Simulation summary

1. Ta2Mo4C3N3 (P3m1): DFT (PBEsol) lowest Γ-point phonon frequency excluding acoustic modes (imaginary reported as negative) 62.08 cm-1
2. Pd, biaxially strained by +0.8% in the (110) plane: DFT (PBEsol) DOS within ~0.2 eV of E_F 2.232 states/eV per atom, mean carrier speed at the Fermi energy 2.960 10⁵ m/s, orientationally averaged unscreened plasma frequency 7.426 eV, product of resistivity and electron mean free path, averaged over directions 4.088 10⁻¹⁶ Ω m², strain energy 1.579 meV atom⁻¹, average in-plane stress (tensile positive) 2.185 GPa [experiment: unstrained Pd (Fm-3m): plasma energy = 6.5 eV (crystalline, Drude range up to 0.16 eV, damping 0.16 eV, optical)]
3. AuAgBr6 (P312): HSE06 hybrid DFT (remark: doubtful: it includes the strain energy of another functional's geometry) E_form -0.06 eV/atom
4. MgLaSn (I4/mmm): r2SCAN meta-GGA mean atomic volume 29.0 Å3/atom
5. Ca2AgAs (Fm-3m): DFT (PBEsol) polycrystalline longitudinal sound velocity 4.410 km s⁻¹, speed of sound (shear waves, polycrystal) 2.551 km s⁻¹, Debye temperature from elastic constants 295.8 K
6. Ba3SiO (Imma), at 3 GPa: r2SCAN meta-GGA (remark: without LO-TO splitting) highest-frequency Γ mode without LO–TO splitting 341 cm-1
7. Cu2AlGaS4 (I-4): DFT (PBEsol) lowest Γ-point phonon frequency excluding acoustic modes (imaginary reported as negative) 82.37 cm-1
8. ScAlRu2 (Fm-3m): DFT-LDA mean atomic volume 14.2 Å3/atom
9. HfO2 (Pca2_1), biaxially strained by -2% in the (100) plane: HSE06+BSE index of refraction n at a wavelength of 589 nm accounting for electron-hole attraction 2.249 [experiment: unstrained HfO2 (phase not stated): refractive index = 1.95 (infrared)]
10. SnSTe (C2/m), biaxially strained by +0.8% in the (100) plane: r²SCAN+rVV10 mean atomic volume 29.0 Å3/atom
11. InAl3As4 (I-42m), same cell size and shape as InAl3P4: HSE06 hybrid DFT calculated E_gap 2.01 eV
12. AuInAt4 (I-4): DFT (PBEsol) (remark: without LO-TO splitting) highest-frequency Γ mode without LO–TO splitting 148 cm-1
13. Ta4GeC2P (P-6m2): DFT (PBEsol) lowest Γ-point phonon frequency excluding acoustic modes (imaginary reported as negative) 89.62 cm-1, ab-plane electron-phonon resistivity at 300 K 21.21 μΩ cm, 300 K lattice-scattering resistivity along c 20.38 μΩ cm, electron-phonon coupling constant λ 0.406, electron mean free path at 300 K 7.750 nm
14. BaCN2 (R-3m), biaxially strained by +1% in the (0001) plane: GW (G0W0 from r²SCAN) calculated minimum direct energy gap 5.717 eV
15. CdS (R3m): DFT (PBEsol) mean atomic volume 24.7 Å3/atom [experiment: CdS (F-43m): volume = 24.81 Å³/atom (diffraction)]
16. Nb2GaC MAX phase (P6_3/mmc): r2SCAN meta-GGA (remark: without LO-TO splitting) highest-frequency Γ mode without LO–TO splitting 632 cm-1